Al2S2Se (I41md) / PET-OMat-S (machine-learned potential) / average volume per atom: 25.1 Å³ per atom
Pt₃Al (Pmmn, orthorhombic) / r2SCAN meta-GGA / average volume per atom: 14.9 Å³ per atom
PtTi (P213) / DFT (PBEsol) / average volume per atom: 15.7 Å³ per atom; vs expt.: PtTi (Pm-3m): volume 16.26 Å³/atom (diffraction)
TlVF₈ (Amm2, orthorhombic) / HSE06 hybrid DFT / average volume per atom: 13.6 Å³ per atom
wurtzite InN (P63mc), +1.5% biaxial strain in the (0001) plane / PET-OMat-S (machine-learned potential) / average volume per atom: 16.4 Å³ per atom; vs expt.: unstrained InN (P63mc): volume 15.39 Å³/atom (diffraction)
In₄NAs₃ (Pmm2, orthorhombic) / PET-MAD-S 1.6 (machine-learned potential) / average volume per atom: 24.5 Å³ per atom
Au₂CuGa (Fm3̄m, cubic) / PET-MAD-S 1.6 (machine-learned potential) / average volume per atom: 15.2 Å³ per atom
ordered NaSn₁.₅Ge₀.₅Te₃ (C2/m, monoclinic) / DFT (PBEsol) / average volume per atom: 29.0 Å³ per atom
PtAlIn (P4/nmm, tetragonal), uniaxial [100] strain of +0.75% / rev-vdW-DF2 / average volume per atom: 19.9 Å³ per atom
RhPt₈ (I4/mmm, tetragonal), uniaxial [001] strain of +0.75% / DFT (PBEsol) / average volume per atom: 14.9 Å³ per atom
AlCo (Pnma, orthorhombic) / HISS / average volume per atom: 11.3 Å³ per atom
galena (PbS) (Fm-3m) / r2SCAN+SOC / average volume per atom: 26.5 Å³ per atom; vs expt.: volume 25.91 Å³/atom (150 K, diffraction)